Benchmark for Au3F8 (P21/c)

Volume. Calculations give 14 Å³/atom with r²SCAN+rVV10 and 14.42 Å³/atom with r²SCAN+D4. Measurements give 14.71 Å³/atom (diffraction).